We ran GGA-PBEsol on ordered Ge0.25Si0.75C [P3m1] (at 20 GPa) and found that its theoretical minimum direct band gap is 2.603 eV. When AgCl [P63mc] is calculated with HSE06@PBE, the theoretical minimum direct band gap is 2.618 eV. Measurements on AgCl (Fm-3m) find a smallest direct gap of 5.1 eV (roughly, at an unstated temperature, from the absorption edge). When InGaSeTe [Cm] (-0.75% biaxial strain in the (100) plane) is calculated with HSE06@PBE, the theoretical minimum direct band gap is 0.830 eV. We ran HSE06@PBE on barium stannate [R32] and found that its theoretical minimum direct band gap is 2.816 eV. In experiments on BaSnO3 (cubic perovskite, Pm-3m), the smallest direct gap is 3.57 eV (single crystal, 300 K, STEM-EELS). We ran HSEsol on Pb2AsVO6 [Amm2] and found that its theoretical minimum direct band gap is 2.332 eV. We ran LDA on half-Heusler ScAuSn [F-43m] (+1.5% uniaxial strain along [001]) (remark: doubtful: the gap is so narrow that the bands may be crossed or inverted) and found that its theoretical minimum direct band gap is 1.200 eV. When TaSbO5 [I4mm] is calculated with B3LYP, the theoretical minimum direct band gap is 4.034 eV. We ran GFN1-xTB (tight binding) on ordered Hf0.25Ti0.75O2 [Cmmm] (+4.5% biaxial strain in the (010) plane) and found that its theoretical minimum direct band gap is 1.424 eV. When Ge2Si5 [Cm] (at 2 GPa) is calculated with HSE, the theoretical minimum direct band gap is 1.258 eV. When low-temperature monoclinic barium bismuthate [P21/c] is calculated with WC (remark: doubtful: the gap is so narrow that the bands may be crossed or inverted), the theoretical minimum direct band gap is 1.040 eV. We ran HSE06@PBE on zinc metasilicate [Ibam] and found that its theoretical minimum direct band gap is 5.462 eV. When MgCd2S2Se [P3m1] is calculated with HSE06@PBE, the theoretical minimum direct band gap is 1.948 eV. When KInP2S7 [C2] (-1.5% biaxial strain in the (001) plane) is calculated with HSE06@PBE, the theoretical minimum direct band gap is 3.079 eV. When epsilon-iron monosilicide is calculated with HSE (remark: doubtful: the step to a band edge, which was taken from another method's bands, may not hold here), the theoretical minimum direct band gap is 1.414 eV. When FeSi (P213) is measured, the smallest direct gap is 0.07 eV (cubic FeSi (B20), single crystal, 7 K, spectroscopic ellipsometry). We ran SCAN on zinc-blende Si0.5Ge0.5 and found that its theoretical minimum direct band gap is 2.117 eV. When ordered GeS0.5Se0.5 [Pmn21] (+2.4% biaxial strain in the (010) plane, other dimensions held) is calculated with HSE06@PBE, the theoretical minimum direct band gap is 1.630 eV. As measured, unstrained GeS0.5Se0.5 (alloy, Pnma) has a smallest direct gap of 1.38 eV (polarised absorption and photoreflectance). We ran GGA-PBEsol on InGaPAs [Cm] (-0.75% biaxial strain in the (001) plane) (remark: doubtful: the gap is so narrow that the bands may be crossed or inverted) and found that its theoretical minimum direct band gap is 0.108 eV. We ran HSE03 on Cs4GaTaCl12 [R-3m] and found that its theoretical minimum direct band gap is 2.125 eV. We ran HSE on a sheet of AgI and found that its theoretical minimum direct band gap is 3.209 eV. We ran PBE0@PBE on cubic tungsten(VI) oxide (remark: doubtful: the k-mesh, or the interpolation on it, may be too coarse) and found that its theoretical minimum direct band gap is 3.744 eV. As measured, WO3 (P21/c) has a smallest direct gap of 3.5 eV (direct optical gap, photoelectrochemical). We ran PBE0@PBE on LuBiAl2O6 [Fm-3m] (at 3 GPa) and found that its theoretical minimum direct band gap is 4.796 eV. We ran r²SCAN on GeTi3O8 [P2/m] and found that its theoretical minimum direct band gap is 2.023 eV. When Ca2ZrTiO4S2 [I4mm] is calculated with r²SCAN, the theoretical minimum direct band gap is 2.746 eV. We ran HSE on ordered Al0.25In0.75As [P-43m] (+3% shear strain between [110] and [001]) (remark: doubtful: the step to a band edge, which was taken from another method's bands, may not hold here) and found that its theoretical minimum direct band gap is 0.701 eV. When CsCuCl2 [Cmcm] is calculated with GGA-PBEsol, the theoretical minimum direct band gap is 2.098 eV. We ran PW91 on Cs6OCl4 [R-3c] (+1% biaxial strain in the (0001) plane) and found that its theoretical minimum direct band gap is 2.048 eV. When α-alane (at 1.5 GPa) is calculated with HSE06@PBE, the theoretical minimum direct band gap is 3.709 eV. Experimentally, AlH3 (R-3c) at ambient pressure has an optical gap of 3.72 eV (powder, UV-vis diffuse reflectance absorption edge). We ran r²SCAN on Ruddlesden-Popper Sr2ZrO4 (+2.4% biaxial strain in the (001) plane, other dimensions held) and found that its theoretical minimum direct band gap is 3.759 eV. When InGa6AlN8 [Pm] (+0.5% biaxial strain in the (010) plane) is calculated with GGA-PBEsol, the theoretical minimum direct band gap is 1.383 eV. We ran HSE06@PBE on CaMg2Sb2 [P-3m1] and found that its theoretical minimum direct band gap is 1.986 eV. We ran optB88-vdW on a two-dimensional crystal of lead selenide (+2.4% biaxial strain in its plane) and found that its theoretical minimum direct band gap is 1.488 eV. We ran r²SCAN on GaAlBN3 [P3m1] (at 12 GPa) and found that its theoretical minimum direct band gap is 4.140 eV.